Calculated properties

With DFT-r2SCAN, we obtain for NiTiSi (P-62m) a volume of 13 Å3/atom. Experiment gives NiTiSi (Pnma) a volume of 13.19 Å³/atom (diffraction). With DFT-r2SCAN, we obtain for ZrHf3O (Pm-3m) a volume of 18 Å3/atom. Calculations on K6AsBi (P-6m2) with DFT-PBEsol yield a volume of 40 Å3/atom. Calculations on zirconium tungstate (C2/c) with PET-MAD-S 1.6 (machine-learned potential) yield a volume of 13 Å3/atom. In experiments on ZrW2O8 (P213), the volume is 17.44 Å³/atom (diffraction). Calculations on Y6Ga2SeS11 (Cm) with MACE-MPA-0 (machine-learned potential) yield a volume of 23 Å3/atom. Calculations on RhIr3Ba4Sb4F4 (I-42m) with DFT-PBEsol yield a volume of 22 Å3/atom. Calculations on GdNi4Ge (Cmmm) with DFT-PBEsol yield a volume of 14 Å3/atom. Calculations on Cd5S4Se (I-4) with DFT-r2SCAN yield a volume of 26 Å3/atom.